crystal & symmetry & system & experimental value & theory & cell volume per atom [Å³ per atom] \\
\hline
InGa3BAs5 & R3m & under 4 GPa pressure & - & DFT (r2SCAN) & 21.0 \\
Mg4WTe3O16 & C2 & -1% biaxial strain in the (001) plane & - & DFT (r2SCAN) & 10.8 \\
Mo2S3 & P21/m & (001) biaxial strain, ε = +0.75% & unstrained Mo2S3 (P21/m): volume = 16.48 Å³/atom (diffraction) & PET-MAD-S 1.6 (machine-learned potential) & 16.8 \\
Al2In2PAsSb2 & Amm2 & - & - & MACE-MPA-0 (machine-learned potential) & 28.5 \\